Simulation summary

| Crystal | Space group | Functional | Remark | Mean atomic volume [A^3/atom] | experiment |
|---|---|---|---|---|---|
| Au₄Ag₃ | Immm, #71 | EAM (force field) | - | 16.8 | - |
| FePdNi₂B₂ | Fmm2, #42 | SevenNet-l3i5 (machine-learned potential) | - | 9.6 | - |
| Co₄Si₃Ge | Cm, #8 | PBEsol | - | 11.9 | - |
| Be2Mg4TeSe2S3 | Cm | r²SCAN | - | 22.5 | - |
| Ba₆Zn₆Ge₃Sn₂Si | P-62m, #189 | PET-MAD-S 1.6 (machine-learned potential) | - | 28.7 | - |
| Rb₂CaSn | Cmcm, #63 | SG4 | - | 50.2 | - |
| W4Mo5 | I4/mmm | PBEsol | - | 15.5 | - |
| Pb₃SeTe₂ | P4/nmm, #129 | PBEsol | - | 31.8 | - |
| BaSO₄ | Pnma, #62 | r²SCAN | - | 14.5 | volume 14.45 Å³/atom (diffraction) |
| Ba2Ag2S2Se | C2/m | r²SCAN | - | 28.6 | - |
| Cr₅WOs₂S₈ | P1, #1 | r²SCAN | - | 14.2 | - |
| Ag₅PdAl | P1, #1 | PBEsol | - | 16.0 | - |
| Cu2TeCl6 | R-3 | HSE06+D3 | - | 25.3 | - |
| Mg₂Ge₂PAs₃ | C2, #5 | HSE06 | - | 23.9 | - |
| Fr₂NiCl₆ | Fm-3m, #225 | r²SCAN+rVV10 | - | 29.8 | - |
| FeTi2O5 | Cmcm | HSE06 | - | 11.5 | volume 11.62 Å³/atom (diffraction) |
| In₃TiSn₂O₆ | C2/m, #12 | HSE06 | - | 15.2 | - |
| Lu₅Ir₂ | C2/c, #15 | MACE-MPA-0 (machine-learned potential) | - | 24.6 | volume 23.72 Å³/atom (diffraction) |
| LaYbO₃ | Pnma, #62 | MACE-MPA-0 (machine-learned potential) | - | 15.1 | LaYbO3 (Pna21): volume 14.65 Å³/atom (diffraction) |
| Ru2CoAl2 | I4/mmm | PET-OMat-S (machine-learned potential) | - | 13.5 | - |
| AlSiS₃ | P-31m, #162 | SevenNet-l3i5 (machine-learned potential) | - | 19.6 | - |
| Sc₄SnS₃ | Cmmm, #65 | PET-MAD-S 1.6 (machine-learned potential) | - | 19.5 | - |
| Fe3Pt2Pd | P4/mmm | PBEsol | - | 13.3 | - |
| Hf4CoAg | P4/mmm | r²SCAN | doubtful | 19.1 | - |